Computed values

MnZnS₂ (Cm, no. 8), +1% biaxial strain in the (010) plane | r2SCAN meta-GGA | highest spin magnetic moment among all atomic sites: 4.136 Bohr magnetons
ordered Sn₀.₂₅Si₀.₇₅O₂ (C2, no. 5) | HSE06@PBE | calculated band gap: 5.4 eV
ordered HfS₀.₂₅Se₁.₇₅ (P3m1, no. 156), +2% biaxial strain in the (0001) plane, other dimensions held | optB88-vdW | ⟨σ∥⟩ (tension positive): 2.687 GPa
W3S4Se2, sheet, +3% uniaxial strain along a shortest lattice vector, other dimensions held | DFT (PBEsol) (remark: doubtful) | ionization potential: 5.3 eV
SrFCl (P4/nmm), on the lattice of BaFCl | HSE06@PBE | calculated band gap: 6.4 eV
pyrochlore lanthanum dititanate, +1.5% uniaxial strain along [110] | HSE06 hybrid DFT | calculated band gap: 4.3 eV; vs observed: unstrained La2Ti2O7 (P21): optical gap 4.0 eV
ordered ScGa₀.₅Al₀.₅O₃ (Cm, no. 8), +1.5% uniaxial strain along [100] | DFT (PBEsol) | electron effective mass: 0.57 mₑ
HgMgSeTe (R3m) | rSCAN | cell volume per atom: 31 A^3/atom
magnesium oxide, +4.5% biaxial strain in the (111) plane, other dimensions held | DFT-LDA | strain energy Es: 44.60 meV/atom | ⟨σ∥⟩ (tension positive): 15.78 GPa
ordered Hf₀.₆Ti₀.₄N (I4/mmm, no. 139) | LAK | formation enthalpy: -1.8 eV per atom
Fe₃TeO₆ (R3, no. 146) | DFT (PBEsol) | cell volume per atom: 11 A^3/atom
TiTaO4 (I-4m2), -1% uniaxial strain along [100] | MACE-MPA-0 (machine-learned potential) | strain energy Es: 0.112 meV/atom | axial stress under uniaxial loading (tensile positive): -0.383 GPa
Ti2AlC MAX phase (P63/mmc) | DFT (PBE) | cell volume per atom: 14 A^3/atom
GaAl2BAs4 (Cm) | DFT (PBE) | cell volume per atom: 22 A^3/atom
CdBiSe₂Cl, sheet | HSE06@PBE | calculated band gap: 1.5 eV
zirconium silicate (I-4m2, no. 119), on the lattice of ZrTiO4 | DFT (PBE) (remark: without LO-TO splitting) | ω_max(Γ): 641 cm⁻¹; vs observed: unstrained ZrSiO4 (zircon, tetragonal, I41/amd): highest zone-centre phonon 1008 cm⁻¹ (Raman spectroscopy)
lutetium stannate (C2/m, no. 12) | DFT (PBE) | cell volume per atom: 16 A^3/atom
ordered In₀.₅Ga₀.₅P₀.₅As₀.₅ (Pmm2, no. 25) | PET-MAD-S 1.6 (machine-learned potential) | formation enthalpy: -0.4 eV per atom
Pb₃SiGe₄ (P3m1, no. 156) | PBEsol+D3(BJ) (remark: doubtful: it includes the strain energy of another functional's geometry) | formation enthalpy: 0.3 eV per atom
demicheleite-(Cl) (bismuth sulfochloride), +3% biaxial strain in the (001) plane | PBE+D3(BJ) | lowest q = 0 optical phonon frequency ν_opt (minus sign if imaginary): 19.44 cm⁻¹ | direction-averaged optical dielectric constant: 7.556 | mean long-wavelength refractive index: 2.749
ordered W₀.₅Mo₀.₅Te₂ (P-6m2, no. 187) | GW (G0W0 from LDA) | calculated min. direct gap: 1.334 eV
Mg5ZnO6 (C2/m), +3% shear strain between [001] and [010] | DFT (PBEsol) | strain energy Es: 2.295 meV/atom | shearing stress (τ): 2.604 GPa
aluminum nitride (P6₃/mmc, no. 194) | rev-vdW-DF2 | mass density: 2.202 g cm⁻³ | ⟨dNN⟩: 1.804 Å | cell length a: 3.125 Å | length of lattice vector c: 7.313 Å | mean distance between the aluminum site and the 3 closest atoms: 1.804 Å; vs observed: AlN (P63mc): density 3.28 g/cm³ (substrate ceramic); AlN (graphite-like (g-AlN), P63/mmc): a = 3.08 Å (film, few-monolayer epitaxial layer on nitrided Si(111))
1T-tin diselenide, +3% biaxial strain in the (0001) plane | r2SCAN+rVV10 (remark: without LO-TO splitting) | ω_max(Γ): 238 cm⁻¹
AlLuTa₂O₈ (P2, no. 3) | r2SCAN meta-GGA | directionally averaged hole effective mass (harmonic mean): 1.710 mₑ
gray tin (tin) | DFT (PBEsol) | electronic DOS in a window of about ±0.2 eV centered on the Fermi energy: 0.062 states/eV per atom | G_VRH: 22.51 GPa | Young's modulus E in the Hill approximation: 57.40 GPa | single-crystal elastic constant C11: 63.57 GPa | single-crystal elastic constant C12: 32.08 GPa | single-crystal elastic constant C44: 28.59 GPa; vs observed: C11 69 GPa (inelastic neutron scattering), C12 29.3 GPa (semiconducting form), C44 36.2 GPa (gray tin); Sn (I41/amd): Young's modulus 55 GPa (298 K); Sn (tetragonal, I41/amd): shear modulus 20.4 GPa (polycrystal)
InGaAlN₃ (Cmc2₁, no. 36) | MACE-MPA-0 (machine-learned potential) | formation enthalpy: -0.6 eV per atom
CoAl3 (P4/mmm) | PET-OMat-S (machine-learned potential) (remark: without LO-TO splitting) | ω_max(Γ): 296 cm⁻¹
Sc3GaN4 (P4/mmm), on the lattice of Sc3InN4 | PET-OMat-S (machine-learned potential) (remark: without LO-TO splitting) | ω_max(Γ): 592 cm⁻¹
Ba₂SrPbO (P4/mmm, no. 123) | DFT (PBE) | cell length a: 5.505 Å | length of lattice vector c: 5.283 Å | mass density: 6.071 g cm⁻³ | ⟨dNN⟩: 2.921 Å | smallest first-neighbour distance of lead: 3.815 Å | longest center-to-vertex distance in the Pb coordination polyhedron: 3.893 Å
Ta₅CrC₃N₃ (Imm2, no. 44) | PET-OMat-S (machine-learned potential) | bulk modulus: 289 GPa
ScGaO3 (Pnma), +0.75% uniaxial strain along [001] | DFT (PBE) | strain energy Es: 0.403 meV/atom | axial stress under uniaxial loading (tensile positive): 1.774 GPa